Crystal & Space group & Case & experiment & Method & Remark & Result \\
\hline
monoclinic ordered SnS$_{1.75}$Te$_{0.25}$ & Pm & $\mathrm{In_{Sn}}$ defect (site 2 of 4), 12.5% In-doped & - & MS1 & doubtful: the average over energy may be far from the value at the Fermi level itself, and can even change the other way & density of states within about 0.4 eV of the Fermi level 0.383 states/eV per atom \\
rhombohedral ordered In$_{0.5}$Ga$_{0.5}$P$_{0.25}$Sb$_{0.75}$ & R$\bar{3}$m & - & - & DFT-LDA & - & density of states within about 0.4 eV of the Fermi level 0.509 states/eV per atom \\
orthorhombic La$_{2}$PtCu$_{3}$ & Fmmm & $\mathrm{Ag_{Pt}}$ defect, 1 out of 6 & - & DFT (PBEsol) & - & density of states within about 0.4 eV of the Fermi level 0.628 states/eV per atom \\
orthorhombic SrGaSb & Pnma & - & - & vdW-DF2 & - & density of states within about 0.4 eV of the Fermi level 0.160 states/eV per atom \\
orthorhombic Sc$_{2}$Zn$_{3}$Si & Fmmm & $\mathrm{V_{Zn}}^{0}$ defect (site 2 of 2), supercell size: 36 atoms & - & DFT (PBEsol) & - & density of states within about 0.4 eV of the Fermi level 0.551 states/eV per atom \\
triclinic BaBiO$_{3}$ & P$\bar{1}$ & - & - & HSE06 hybrid DFT & - & density of states within about 0.4 eV of the Fermi level 0.004 states/eV per atom \\
tetragonal NbCo$_{3}$Al$_{2}$ & P4/mmm & - & - & r2SCAN meta-GGA & - & density of states within about 0.4 eV of the Fermi level 0.520 states/eV per atom \\
monoclinic Hf$_{3}$Zr$_{2}$CN$_{4}$ & C2/m & - & - & r2SCAN meta-GGA & - & density of states within about 0.4 eV of the Fermi level 0.268 states/eV per atom \\
Fe3Si & Fm-3m & - & ordered moment 1.2 μB (for Fe) & optB88-vdW & - & density of states within about 0.4 eV of the Fermi level 0.934 states/eV per atom; spin polarisation near the Fermi level 9.99 %; largest spin moment on one atom 2.485 μB \\
Ti2C & I41/amd & Fe substituting for Ti, 1 in 16 & - & optB88-vdW & - & density of states within about 0.4 eV of the Fermi level 0.694 states/eV per atom; spin polarisation near the Fermi level 3.14 %; net spin moment of the cell 2.253 μB; largest spin moment on one atom 1.276 μB \\
tetragonal Ti$_{3}$WCo$_{2}$ & P4/mmm & - & - & r2SCAN meta-GGA & - & density of states within about 0.4 eV of the Fermi level 0.880 states/eV per atom \\
triclinic ordered Ge$_{1.75}$Si$_{1.25}$C & P1 & - & - & DFT-LDA & - & density of states within about 0.4 eV of the Fermi level 0.152 states/eV per atom \\